r2SCAN+rVV10 predicts that Ag3Ru2As5 (C2/m) has a volume of 18 Å³ per atom.

Experimentally, FeF3 (R-3c) has a volume of 12.98 Å³/atom (diffraction). r2SCAN+U predicts that FeF3 (I-4) has a volume of 16 Å³ per atom.

r2SCAN+rVV10 predicts that AlAsF6 (R-3) has a calculated band gap of 5.4 eV.

r2SCAN+DMFT at 600 K with a fixed double counting gives Sn5Co2 (C2/c) a magnetic ions' share of the states at the poorer edge of the gap by DMFT, taken as 0 if there is no gap or a wide band sets it of 0.00 %.

r2SCAN+rVV10 gives Bi2YSbTe6 (P21/m) an energy of formation of -0.6 eV per atom.

r2SCAN+rVV10 gives BiAg5SeS3 (P21) a calculated least direct gap of 0.77 eV.

r2SCAN+U predicts that TcTiO4 (P1) has a gain of the lowest order found, collinear or not, over the try's own of 3.6 meV per magnetic atom, a gain of a non-collinear order with the crystal held of 0.9 meV per magnetic atom, an angle between the nearest spins that lie on no one line of 129 °, a gain of a non-collinear order over the lowest collinear one of 3.6 meV per magnetic atom, a gain of a non-coplanar order over the lowest flat or collinear one of 0.0 meV per magnetic atom and a lead of the lowest order, collinear or not, over parallel spins of 108 meV per magnetic atom.

hybrid DFT (HSE06) predicts that N2S3Cl2 (P21) has a calculated least direct gap of 1.91 eV.

DFT (r2SCAN) predicts that Al2CoMn (P4/mmm) has a shear modulus of 100 GPa and a Young's modulus of 235 GPa.

DFT (r2SCAN) gives Au3Mn2 (I4/mmm) a bulk modulus of 127 GPa.

DFT (r2SCAN) predicts that RuAu2O6 (P42/mnm) has a net moment of 0.0 μB per atom.

r2SCAN+rVV10 predicts that CrGe2P6 (P-1) (spin-restricted) has a volume of 16 Å³ per atom.

r2SCAN+rVV10 gives Mn3SiSe5 (C2/m) an energy of formation of -0.7 eV per atom.

DFT (r2SCAN) predicts that TiCu2O4 (P1) has an energy of formation of -1.8 eV per atom.

DFT (r2SCAN) predicts that La2Ge2VN5 (Amm2) has a net moment of 0.0 μB per atom.

DFT (r2SCAN) predicts that Au7Fe2Nb (P4/mmm) has a volume of 17 Å³ per atom.

r2SCAN+rVV10 predicts that NbCuSiSb (Cmcm) has a volume of 16 Å³ per atom.

r2SCAN+rVV10 predicts that AgBi2SbO6 (P-1) has a density of 8.43 g/cm³, an energy above competing phases of 23 meV/atom and a cohesive energy of 4.11 eV/atom.

r2SCAN+rVV10 gives ZrGeTe3 (Fdd2) a volume of 31 Å³ per atom.

DFT (r2SCAN) predicts that Ba4CeIr2O12 (R-3m) has a gain of a spin spiral over the lowest collinear order of 0.3 meV per magnetic atom.

DFT (r2SCAN) gives MnW3Si8 (P4/mmm) a shear modulus of 186 GPa and a Young's modulus of 434 GPa.

G0W0 with the Wannier-Mott model (from r2SCAN) gives W2O5I2 (C2/c) (remark: estimated for the indirect exciton, with the direct one at 1.01 eV, and with the binding by the Wannier-Mott model) a calculated optical gap by G0W0 and the Bethe-Salpeter equation of 0.91 eV.

r2SCAN+U predicts that WNbO5 (C2/c) has a gain of a spin spiral over the lowest collinear order of 0.0 meV per magnetic atom, an angle from collinear of the spiral's nearest spins that turn of 0.00 ° and a twist of the spin spiral of 0 ° per nm.

DFT (r2SCAN) gives CoFeSb2 (P-3m1) a largest atomic moment of 2.69 μB, a magnetisation of 0.00 T, a size of the spin polarisation at Fermi level of 0.00 % and a lead of parallel spins over the best other order of -53 meV per magnetic atom.

DFT (r2SCAN) gives PtMnO4(301) surface (I41md) a surface energy of 1.7 J/m².

r2SCAN+rVV10 gives Ni2SiTe4 (C2/m) a density of 6.47 g/cm³, an energy above competing phases of 60 meV/atom, a cohesive energy of 3.71 eV/atom and a states at Fermi level of 0.20 per eV per atom.

r2SCAN+DMFT at 600 K with a fixed double counting gives AlFe3Mn (P21/c) a magnetic ions' share of the states at the poorer edge of the gap by DMFT, taken as 0 if there is no gap or a wide band sets it of 0.00 % and a mean lasting moment of the Mn atoms by DMFT of 2.51 μB.

r2SCAN+rVV10 gives GaInMn3As4 (P3m1) (remark: the magnetic order is undecided) a largest atomic moment of 3.88 μB, a magnetisation of 0.73 T, a size of the spin polarisation at Fermi level of 9 % and a lead of parallel spins over the best other order of 0.0 meV per magnetic atom.

DFT (r2SCAN) gives Al3O5H (C2/c) a volume of 8 Å³ per atom.

DFT (r2SCAN) predicts that Mn5Ge3C (P63/mcm) has a volume of 12 Å³ per atom.

DFT (r2SCAN) predicts that MnLuSi(001) surface (Pnma) has a work function of 3.1 eV.

r2SCAN+U predicts that MnCo2ZnO4 (Amm2) has a density of 4.88 g/cm³.